First-principles data

h-BN (P6₃/mmc), uniaxial strain ∥ [0001]: -2.4%
functional: GW (G₀W₀@PBE)
calculated smallest direct gap: 4.846 eV
lab value: BN (hexagonal (h-BN), P63/mmc): smallest direct gap 6.4 eV (film, 300 K, photocurrent spectroscopy)

ordered In₀.₇₅Ga₀.₂₅Se₀.₆₂₅S₀.₃₇₅ (Pm), (001)-plane biaxial strain: -0.8%
functional: HSE06@PBE
calculated smallest direct gap: 1.404 eV

ordered GeS₀.₂Te₀.₈ (Cm), (001)-plane biaxial strain: +2.4%
functional: HSE06@PBE
calculated smallest direct gap: 1.019 eV

Ba₂TiSnO₆ (Pmm2)
functional: rSCAN
calculated smallest direct gap: 3.247 eV

WMoTe4 (P-6m2), +4.5% biaxial strain in the (0001) plane, other dimensions held
functional: hybrid DFT (HSE06)
calculated smallest direct gap: 1.053 eV

Cd₃In₂SnO₈ (Cm), (010)-plane biaxial strain: -0.8%
functional: PBE+D3
remark: doubtful: the gap is so narrow that the bands may be crossed or inverted
calculated smallest direct gap: 0.369 eV

ScN (F4̄3m), keeping the InN lattice
functional: DFT (PBE)
calculated smallest direct gap: 2.405 eV
lab value: unstrained ScN (rock-salt, Fm-3m): smallest direct gap 2.1 eV

TeCrO₆ (Pm)
functional: TPSS
calculated smallest direct gap: 1.338 eV

MgO (F-43m)
functional: DFT (PBE)
calculated smallest direct gap: 3.485 eV
lab value: MgO (Fm-3m): band gap 7.8 eV (direct)

Li₄H₃O₃I (P2₁/m), keeping the Li₄H₃O₃Br lattice
functional: DFT (PBE)
calculated smallest direct gap: 4.633 eV

KScTi₂O₆ (Amm2)
functional: r²SCAN0
calculated smallest direct gap: 5.569 eV

ordered CsTlBr₀.₅Cl₂.₅ (I4mm)
functional: HSE06@PBE
calculated smallest direct gap: 2.024 eV

BiScO₃ (P3m1)
functional: PBE0
calculated smallest direct gap: 3.006 eV

GaNbC₂ (P6₃mc), keeping the GaVC₂ lattice
functional: hybrid DFT (HSE06)
calculated smallest direct gap: 0.977 eV

ordered Si₀.₅Ge₀.₅ (Cm), at 1.5 gigapascals
functional: GW (G₀W₀@PBE)
calculated smallest direct gap: 1.451 eV

GaAl2SbAs2 (I-4m2), at 6 GPa
functional: HSE06@PBE
calculated smallest direct gap: 1.936 eV

orthorhombic MgSiN2 (Pna21), -3% biaxial strain in the (100) plane, other dimensions held
functional: HSE06@PBE
calculated smallest direct gap: 6.471 eV
lab value: MgSiN2 (Pna21): smallest direct gap 6.35 eV (film, optical transmittance)

YIn₂N₃ (Immm)
functional: GW (G₀W₀@PBE)
calculated smallest direct gap: 0.922 eV

cubic LaAlO₃, (111)-plane biaxial strain: -1%
functional: HSE06@PBE
calculated smallest direct gap: 5.306 eV
lab value: unstrained LaAlO3 (R-3c): band gap 5.6 eV (single crystal, optical measurement)

ordered Ge₀.₅Si₀.₅C (P6̄m2)
functional: HSE06@PBE
calculated smallest direct gap: 2.321 eV

WTe2, sheet, +2% biaxial strain in its plane
functional: WC
calculated smallest direct gap: 0.952 eV

smithsonite (ZnCO₃) (R3̄c), uniaxial strain ∥ [0001]: -3.6%
functional: GW (G₀W₀@PBE)
calculated smallest direct gap: 7.297 eV

ordered YTa₀.₅Nb₀.₅O₄ (C2)
functional: RPBE
calculated smallest direct gap: 4.016 eV

Ge₂CO₆ (C2), keeping the Si₂CO₆ lattice
functional: PBE0@PBE
calculated smallest direct gap: 6.386 eV